Within PBE0, wolframite-type magnesium molybdate (space group P2/c) is found to have an ε_inf of 4.15. Within revTPSS, cotunnite (plumbous chloride) is found to have a lattice parameter a of 7.612 Å, a lattice parameter b of 4.550 Å and a c of 9.156 Å. In the lab, it shows a = 7.608, b = 4.525, c = 9.03 Å (on the paper's own axes). VCl3 (vanadium trichloride) (space group R-3) was studied in HSEsol, where its ΔHf equals -1.69 eV per atom. Experiment gives it a formation enthalpy of -580.7 kJ/mol (298 K). Bi2MnTe4 (manganese bismuth telluride) (space group R-3m) was studied in MS2, where its incompressibility equals 22 GPa. Hf2SnC MAX phase (space group P63/mmc) was studied in vdW-DF2, where its ΔHf equals -0.55 eV per atom. H3PO4 (orthophosphoric acid) (space group P2_1/c) was studied in BLYP (remark: it relaxed far from the starting structure), where its calculated Eg equals 6.01 eV. Within AM05, EuPO4 (europium orthophosphate) (space group P2_1/c) is found to have a magnetic moment per atom of 1.00 μ_B/atom. Ni2NbAl (space group Fm-3m) was studied in B3LYP, where its lattice parameter a equals 6.001 Å. Experiment gives it a = 5.974 Å (Cu2MnAl type). Within BLYP, fct iron platinum is found to have a ΔHf of -0.24 eV per atom. Experimentally, FePt (P4/mmm) has a formation enthalpy of -45.9 kJ/mol (give or take 0.02). TbPO4 (terbium(III) phosphate) (space group I4_1/amd) was studied in DFT-PBE (remark: without LO-TO splitting), where its maximum zone-center phonon frequency (no LO-TO splitting) equals 1008 cm^-1. In the lab, TbPO4 (I41/amd) shows a highest zone-centre phonon of 1049 cm⁻¹ (zircon, single crystal, 298 K, highest Raman-active mode, B1g internal; 11 of 12 expected Raman modes observed, polarized Raman). Within rVV10, Cs2CO3 (dicesium carbonate) (space group P2_1/c) is found to have a ΔHf of -1.88 eV per atom. Experiment gives it a formation enthalpy of -1139.7 kJ/mol (298 K). Within DFT-HSE06, BeAl6O10 (beryllium hexaaluminate) (space group P2_1/c) is found to have a lattice parameter a of 8.906 Å, a lattice parameter b of 13.803 Å and a c of 9.540 Å. CdI2-type cobaltous iodide was studied in AM05 (remark: it relaxed far from the starting structure), where its average volume per atom equals 46.7 Å3/atom. Within r2SCAN0, rock-salt NaF (space group Fm-3m) (remark: without LO-TO splitting) is found to have a maximum zone-center phonon frequency (no LO-TO splitting) of 267 cm^-1. In experiments on it, the highest zone-centre phonon is 250.5 cm⁻¹. Within OFR2, cubic diamond (carbon) (remark: without LO-TO splitting) is found to have a maximum zone-center phonon frequency (no LO-TO splitting) of 1298 cm^-1. In experiments on it, the highest zone-centre phonon is 1332 cm⁻¹ (diamond, single crystal, Raman). perite PbBiO2Cl (structure relaxed at the r²SCAN level) was studied in PBE0, where its calculated Eg equals 3.76 eV. As measured, it has an optical gap of 2.45 eV (at an unstated temperature, by diffuse reflectance, on a powder). Within DFT-r2SCAN, GdPdBi (space group F-43m) is found to have a cohesive energy of 4.49 eV per atom. Within HSE06+D3, Ce3Al (space group P6_3/mmc) is found to have an average volume per atom of 27.5 Å3/atom. Experiment gives it a volume of 29.27 Å³/atom (diffraction). Within r2SCAN+rVV10, CaO (burnt lime) is found to have an incompressibility of 120 GPa. In experiments on it, the bulk modulus is 114.7 GPa (lime, 298 K, adiabatic, from single-crystal constants). Within r2SCANh, spinel cadmium selenochromite is found to have an elastic tensor component C33 of 100 GPa, an elastic tensor component C44 of 39.4 GPa and an elastic tensor component C66 of 39.4 GPa. Within DFT-r2SCAN, AlCl3 (aluminium trichloride) (space group C2/m) is found to have a calculated direct band gap of 5.98 eV. Within rVV10, cubic calcium zirconium trioxide (space group Pm-3m) is found to have a ΔHf of -3.33 eV per atom. As measured, CaZrO3 (Pnma) has a formation enthalpy of -1766.9 kJ/mol (298 K). Within vdW-DF3-opt2, HgIn2Te4 (space group I-42m) is found to have an incompressibility of 28 GPa. Measurements on HgIn2Te4 (I-42m) find a bulk modulus of 29.9 GPa (defect stannite, single crystal, ultrasonic pulse superposition). Within optB86b-vdW, C15 HfV2 (space group Fd-3m) is found to have a compressional wave velocity vp of 4.01 km/s, a shear wave velocity of 0.541 km/s and a ΘD of 72.7 K. In experiments on it, the Debye temperature is 187 K (Laves phase, calorimetric).